Q: What does PET-OMAD-S (machine-learned potential) give for Hf2 Pt1 Re1 (P4/mmm)?
A: The E_form is -0.75 eV/atom.

Task: estimate the PET-OMat-S (machine-learned potential) result for Ag2 Ni5 (I4/mmm).
Answer: E_form 0.12 eV/atom

Task: estimate the evGW0@r2SCAN result for Al3 As4 In2 P1 (Imm2).
Answer: calculated smallest direct gap 1.979 eV

Task: estimate the HSE result for Mo4 Nb3 W2 (P3̄m1) (remark: doubtful).
Answer: near-Fermi-level density of states (DOS, window half-width ≈ 0.2 eV) 0.441 states/eV per atom

Task: estimate the r2SCAN+D3(BJ) result for C16H14IN3O2 (P1).
Answer: a-axis length 4.020 angstrom, length of lattice vector b 7.231 angstrom, c 12.89 angstrom, ρ_calc 1.813 g/cm3 and average distance from each atom to its closest neighbor 1.193 angstrom
Measurements on it find a = 4.119, b = 7.3, c = 13.126 Å (293 K, X-ray diffraction, on the paper's own axes).

Q: What does WC give for AgAlSiTe4 (I-4) (remark: doubtful: it includes the strain energy of another functional's geometry)?
A: The E_form is -0.18 eV/atom.

Task: estimate the vdW-DF2 result for Ni2GeO4 (Fd-3m) (+3% uniaxial strain along [110]).
Answer: net magnetic moment μ 0.57 μB per atom

Q: What does PET-MAD-S 1.6 (machine-learned potential) give for As1 C2 Se1 Zr4 (P6̄m2)?
A: The lowest zone-center optical phonon frequency (negative if imaginary) is 93.36 cm-1.

Q: What does PET-OMAD-S (machine-learned potential) give for Ge3 S3 Sn2 Te2 (Cm) (remark: without LO-TO splitting)?
A: The ω_max(Γ) is 239 cm-1.

Task: estimate the MACE-MPA-0+D3(BJ) (machine-learned potential) result for CuC₂N₃ (copper(I) dicyanamide) (Cmcm) (+2% uniaxial strain along [001]) (remark: doubtful: it relaxed to a cell whose proportions differ from the given one's by over 8%).
Answer: mean atomic volume 12.8 Å³ per atom

Q: What does PET-OMat-S (machine-learned potential) give for As2 Sb1 Sc4 Se1 (P2/m)?
A: The mean atomic volume is 21.9 Å³ per atom.

Task: estimate the HISS result for La6 O12 U1 (R3̄).
Answer: calculated band gap 4.56 eV